Simulation summary

| Formula | Space group | Case | Theory | Remark | Result | observed |
|---|---|---|---|---|---|---|
| Mg2AuGa3 | Cmcm | - | r²SCAN | - | volume 18.0 Å³/atom | - |
| ZrNi2Ir | P4/mmm | - | r²SCAN | - | density 12.04 g/cm³; cohesive energy 6.09 eV/atom; states at Fermi level 0.683 per eV per atom | - |
| Cs2LiAsO4 | Cmc2_1 | - | r²SCAN | without LO-TO splitting | highest zone-center phonon 845 cm-1 | - |
| Cs2SnF6 (cesium hexafluorostannate(IV)) | P-3m1 | - | an independent-particle absorption spectrum (r2SCAN, shifted to HSE06's gap) | - | birefringence at 589 nm 0.013; refractive index at 589 nm 1.50; computed height of the onset of absorption above the band gap 0.16 eV | - |
| Rb2Na2BaSb2 | R-3m | - | r2SCAN+rVV10 | - | volume 37.0 Å³/atom | - |
| La2Os2I | P6_3/mmc | - | r2SCAN+rVV10 | - | density 9.10 g/cm³; cohesive energy 6.08 eV/atom; states at Fermi level 1.162 per eV per atom | - |
| PdBr2 (palladous bromide) | C2/c | temperature: 600, doping: 21 | r²SCAN | - | two-signed Seebeck coefficient at 600 K 143 μV/K | - |
| TiNb2 | P-3m1 | spin polarization neglected | r²SCAN | - | density 7.32 g/cm³; cohesive energy 5.81 eV/atom; states at Fermi level 1.506 per eV per atom | - |
| hexagonal ZrP | P63/mmc | - | r²SCAN | - | bulk modulus 142 GPa; shear modulus 86 GPa; Young's modulus 215 GPa | - |
| BaCu2S2 | I4/mmm | gap: HSE06, wavelength: 589, thickness: 500 | r²SCAN | - | computed Kane energy of the transition across the least direct gap 1.53 eV | - |
| MgRh5Hg2B2 | P4/mbm | - | r²SCAN | - | density 11.62 g/cm³; energy above competing phases 145 meV/atom; cohesive energy 4.43 eV/atom; states at Fermi level 0.35 per eV per atom | - |
| AgOCN (silver(I) cyanate) | P2_1/m | - | r2SCAN+rVV10 | without LO-TO splitting | highest zone-center phonon 2237 cm-1 | highest zone-centre phonon = 2152 cm⁻¹ (powder, FT-IR absorption) |
| Cs2SrTa2O7 | C2/c | - | r²SCAN | - | volume 19.2 Å³/atom | - |
| Ag2WS4 (silver tetrathiotungstate) | I-42m | - | HSE | - | computed band gap 2.12 eV | - |
| cubic thallium fluorosilicate | - | - | HSE | - | formation energy -2.77 eV/atom | - |
| O4-LiCoO2 | P63mc | - | r2SCAN+U | - | quadrupole coupling of ⁷Li 0.311 MHz | - |
| Zn2P2Se6 (zinc phosphorus triselenide) | R-3 | - | vdW-DF3-opt2 | - | formation energy -0.28 eV/atom | - |
| SrRh2Be4P2 | P4/mmm | - | r²SCAN | - | magnetic moment 0.00 μB/atom | - |
| CeRuSi3 | I4mm | - | r²SCAN | - | volume 17.5 Å³/atom | - |
| LiCu3Zn2 | P-3m1 | - | r²SCAN | - | volume 12.2 Å³/atom | - |
| Ga3Sb2H3 | P2_1 | - | r2SCAN+D4 | - | density 4.94 g/cm³ | - |
| CaTl3 | Pm-3m | - | r²SCAN | - | density 9.66 g/cm³; energy above competing phases -7 meV/atom; cohesive energy 2.37 eV/atom; states at Fermi level 0.48 per eV per atom | - |
| double perovskite Cs2AgAsCl6 | - | - | HSE06+D3 | - | computed band gap 2.09 eV | - |
| Tc2ZnSi2 | I4/mmm | - | GGA-PBEsol | - | computed band gap 0.00 eV | - |
| TiTaTe4 | P2/m | - | r2SCAN+rVV10 | - | spin polarisation of the current, negative for the minority spin 0.0 %; root-mean-square Fermi velocity 4.90 10⁵ m/s; lowest plasma frequency of any direction 1.46 eV; resistivity times mean free path 20.9 10⁻¹⁶ Ω m²; resistivity times mean free path, along the best axis 14.7 10⁻¹⁶ Ω m²; resistivity times mean free path, along the worst axis 100.0 10⁻¹⁶ Ω m² | - |
| Pd2InSb | P-6m2 | - | r²SCAN | - | density 9.23 g/cm³; energy above competing phases 32 meV/atom; cohesive energy 3.77 eV/atom; states at Fermi level 0.47 per eV per atom | - |
| ScHf3C4 | Pm-3m | - | r²SCAN | - | density 10.44 g/cm³; energy above competing phases 49 meV/atom; cohesive energy 7.61 eV/atom; states at Fermi level 0.27 per eV per atom | - |
| ErGaO3 | P63cm | - | r²SCAN | - | density 7.90 g/cm³; energy above competing phases 22 meV/atom | - |
| SrPtCd2 | Cmcm | - | r²SCAN | - | mean absorption of a small sphere in water from 700 to 1350 nm 5.8 μm² per μm³; mean absorption of a small sphere in water from 400 to 700 nm 23.4 μm² per μm³ | - |
| AgPbTeI | P3m1 | - | HSE06 with spin-orbit coupling | - | share of the conduction edge's spins on one axis in HSE06 50 %; spin splitting at the conduction edge in HSE06 174 meV; band gap with spin-orbit coupling in HSE06 0.92 eV; spin splitting at the valence edge in HSE06 150 meV; Rashba coefficient of the conduction edge in HSE06 2.34 eV Å; Rashba coefficient of the valence edge in HSE06 0.05 eV Å | - |
| CuMn2InS4 | Pm | - | r²SCAN | - | formation energy -0.85 eV/atom | - |
| InOI | Pmmn | - | derived from perturbation theory for the dielectric response (r2SCAN) | - | birefringence within the layers 0.358 | - |